Calculated properties

According to linear response in r2SCAN, OSbSc$_{2}$ (Pmmn) has a λ of 0.378.
According to r2SCAN, from the optical spectrum, PTi$_{3}$ (P4$_{2}$/n) has a Drude plasma energy ħω_p of 1.50 eV.
According to r2SCAN+U, CdO$_{10}$P$_{2}$V$_{2}$ (Fdd2) has a volume per atom of 10.9 Å³/atom. In the lab, CdO10P2V2 (Fdd2) shows a volume of 10.93 Å³/atom (diffraction).
According to r2SCAN, V6Mo5Al (Immm) has a volume per atom of 14.3 Å³/atom.
At the r2SCAN level, B$_{5}$Be$_{6}$CsNa$_{2}$O$_{15}$ (C2) shows a κ$_{lat}$ along the a axis at room temperature from the phonon Boltzmann equation in r2SCAN of 1.45 W/m·K, a κ$_{L}$ along b at room temperature (r2SCAN, phonon BTE) of 1.79 W/m·K, a κ$_{L}$ along c at room temperature (r2SCAN-BTE) of 1.65 W/m·K, a phonon mean-free-path at a normalised accumulated thermal conductivity of 0.5 at room temperature (Peierls–Boltzmann equation, r²SCAN) of 1.8 nm, a lattice contribution to the thermal conductivity at room temperature (directional average, single isotope per element, r2SCAN + BTE) of 1.69 W/m·K and a four-phonon scattering fraction for heat-carrying modes at room temperature from the Boltzmann transport equation with r2SCAN of 19.8 %.
At the HSE06 level, ilmenite LN shows a computed minimum direct band gap of 5.42 eV and a computed band gap with SOC of 5.42 eV. In the lab, LiNbO3 (R3c) shows a smallest direct gap of 4.3 eV (single crystal, 298 K, direct transition) and an optical gap of 3.78 eV.
According to PBEsol, MnP-type palladium monogermanide (Pnma) has a shear modulus μ of 52 GPa and a Young's modulus of 139 GPa.
According to r2SCAN, a (100) slab of lithium tetrachlorogallate (P2$_{1}$/c) has a surface energy γ of 0.08 J/m2.
According to r2SCAN+rVV10, Cd$_{3}$Se$_{2}$Te (Cc) has a shear modulus μ of 14 GPa and a Young's modulus of 39 GPa.
According to HSE06, half-Heusler hafnium nickel tin has a computed band-gap energy of 0.47 eV. Experiment gives HfNiSn (F-43m) a band gap of 0.49 eV (roughly, above 200 K, from the activation of conduction, on a single crystal).
According to r2SCAN, with PBEsol+U's ε∞, MgMnTe2 (P-4m2) has a maximum zone-center phonon frequency with LO-TO splitting of 287 cm⁻¹ and a birefringence in the static limit of 0.0188.
According to HSE06 with spin-orbit coupling where it matters, at 300 K, AsIn$_{3}$SSe$_{2}$ (Pmn2$_{1}$) has a m*$_{DOS}$,h (HSE06) of 2.27 mₑ.
At the r2SCAN level, a (11$\bar{2}$) slab of Al$_{4}$O$_{11}$Y$_{4}$ (P1) shows a surface energy γ of 1.53 J/m2.
According to r2SCAN, Mg$_{6}$Pt (Cmcm) has a net magnetic moment μ of 0.00 Bohr magnetons per atom.
According to r2SCAN+U, O$_{5}$PW (Pna2$_{1}$) has a formation energy of -2.32 eV atom⁻¹.
According to r2SCAN's bands fitted to HSE06's (with spin-orbit coupling), Ga$_{2}$SiTe (I$\bar{4}$2d) has an input bandgap (HSE06+SOC) of 1.28 eV.
At the HSE06 with spin-orbit coupling where it matters, averaged at 300 K, over all directions level, potassium tellurite (P$\bar{3}$) shows a HSE06 mean hole effective mass m$_{h}$* of 3.16 mₑ.
According to r2SCAN+rVV10, from the Fermi surface, S$_{2}$Sc$_{3}$Te$_{2}$ (C2/m) has a ⟨ħω_p⟩ of 2.85 eV.
According to HSE06, LGSe (I$\bar{4}$2d) has a computed band-gap energy of 3.23 eV. When LiGaSe2 (I-42d) is measured, the band gap is 3.3 eV (powder, diffuse reflectance).
At the a photodiode's simulation (drift-diffusion, with HSE06's gap and AMSET on r2SCAN's bands) level, α-lanthanum sesquisulfide shows a PD bandwidth of 0.98 GHz, a bandwidth-efficiency product of 0.03 GHz, a saturation photocurrent per unit area of 272.1 A/cm² and a quantum efficiency at a wavelength of 670 nm of 3 %.
At the HSE06 level, AlGa$_{2}$Te$_{3}$ (C2/m) shows a computed minimum direct band gap of 2.06 eV.
According to r2SCAN, antiperovskite OSnSr$_{3}$ has a bulk modulus of 49 GPa.
At the HSE06 level, CuPt2S4 (Fd-3m) shows a computed band-gap energy of 0.00 eV.
At the derived from AMSET without the carriers' screening of phonons (r2SCAN's bands fitted to HSE06's, with spin-orbit coupling), and from the phonons' Boltzmann equation (r2SCAN) level, AsCdGeP (I2$_{1}$2$_{1}$2$_{1}$) shows a peak dimensionless figure of merit for electron carriers at room temperature with the calculated phonon thermal conductivity κ$_{ph}$ of 0.031.